| crystal | space group | system | functional | remark | result | measured |
|---|---|---|---|---|---|---|
| Zr2BTe | P6_3/mmc, no. 194 | neutral vacant Te site, 32-atom supercell | rev-vdW-DF2 | - | density of states within about 0.4 eV of the Fermi level 0.529 states/eV per atom | - |
| (1 0 0) SrLa4Te5 surface | I4/mmm, no. 139 | t_film = 9.1 Å | AM05 | - | work function 2.50 eV | - |
| Ta2NbWS8 | Pmm2 | neutral W-on-Ta antisite (site 2 of 2), 24-atom cell, from the pure elements | r2SCAN+rVV10 | doubtful: it includes the strain energy of another functional's geometry | formation energy 0.88 eV | - |
| Ni9Sn2Sb | P4/mmm, no. 123 | Pt substitutional on Ni (site 4 of 4), 1 out of 36 | r2SCAN | - | substitution energy -0.22 eV | - |
| ScNaNb2O7 | C2, no. 5 | - | HSE06 | - | volume 14.5 Å³ per atom | - |
| V6Ga2CN | C2/m | - | mBEEF | doubtful: it includes the strain energy of another functional's geometry | energy of mixing from V3GaC and V3GaN in the Cmcm structure -2.277 meV/atom | - |
| ordered Sc0.125In0.875N | C2/m, no. 12 | As substitutional on N (site 1 of 4), 1 out of 16 | r2SCAN+rVV10 | - | substitution energy 3.29 eV | - |
| HfZr3NbN5 | I4mm | - | LDA | doubtful: it includes the strain energy of another functional's geometry | formation energy -2.23 eV per atom | - |
| (0 0 1) La3PAs2 surface | Immm, no. 71 | t_film = 12.9 Å | HSE06 | - | computed smallest direct gap 0.572 eV | - |
| Hg3InGa2Te3I3 | P31m, no. 157 | - | r2SCAN+rVV10 | - | volume 34.3 Å³ per atom | - |
| SrMg2Pt | R3m, no. 160 | - | r2SCAN | - | lattice constant a 4.635 Å; lattice constant c 16.99 Å; density 5.223 g/cm³; mean distance to the nearest neighbour 2.836 Å; shortest distance between two atoms 2.681 Å | - |
| wurtzite-stannite Cu2ZnSiSe4 | - | Nb substitutional on Si, 1 out of 4 | DD-PBE0 | - | computed widest gap near the Fermi level 1.072 eV; computed gap between filled and empty levels 1.072 eV; net spin moment of the cell 1 μB; largest spin moment on one atom 0.703 μB | undoped Cu2ZnSiSe4 (orthorhombic, wurtzite-derived, Pmn21): band gap = 2.2 eV |
| SrMg6In2 | P4/mmm, no. 123 | - | r2SCAN | - | formation energy -0.20 eV per atom | - |
| YCuHf2N4 | Cmcm, no. 63 | - | r2SCAN | - | elastic Debye temperature 527.5 K | - |
| (0 0 1) V3Ru surface | Cmcm, no. 63 | t_film = 8.4 Å | HSE06 | doubtful: it includes the strain energy of another functional's geometry | surface energy 3.22 J/m² | - |
| CaLaFeSnO6 | Pc, no. 7 | N substitutional on O (site 6 of 6), 1 out of 24 | r2SCAN+rVV10 | not the ground state; doubtful: it includes the strain energy of another functional's geometry | substitution energy 4.47 eV | - |
| InCu3Ga4O8 | Pmm2, no. 25 | neutral vacant Cu site (site 2 of 3), pure-element reservoirs, 32-atom supercell | HSE06 | doubtful: it includes the strain energy of another functional's geometry | formation energy 0.58 eV | - |
| (1 1 0) MgNb2Rh3 surface | P4/mmm, no. 123 | t_film = 8.2 Å | PBEsol | - | surface energy 2.22 J/m² | - |
| LaPtAl | Pnma, no. 62 | Ir substitutional on Pt, 1 out of 8 | optB88-vdW | - | density of states within about 0.4 eV of the Fermi level 0.506 states/eV per atom | - |
| SrN6 | Fddd | Si substituting for N (3-fold site), 1 in 36 | SCAN+rVV10 | - | net spin moment of the cell 1 μB; largest spin moment on one atom 0.325 μB | - |
| KLiS | - | thin (100)-oriented layer, about 13 Å thick, with sodium in place of the outermost potassium | r2SCAN | - | electron affinity 1.64 eV | - |
| orthorhombic AgCNS | - | Bi substitutional on Ag, 1 out of 8 | HISS | doubtful: the cell isn't fully relaxed | computed widest gap near the Fermi level 2.330 eV; computed gap between filled and empty levels 2.330 eV | AgCNS (C2/c): band gap = 3.4 eV (powder, nanostructure, diffuse reflectance) |
| SrLaScSnO6 | R3 | - | r2SCAN | - | hole mass (harmonic mean over directions) 1.443 m_e | - |
| La2Ru3Co | R-3m, no. 166 | neutral O interstitial, pure-element reservoirs, 24-atom supercell | r2SCAN | doubtful: it includes the strain energy of another functional's geometry | formation energy -1.81 eV | - |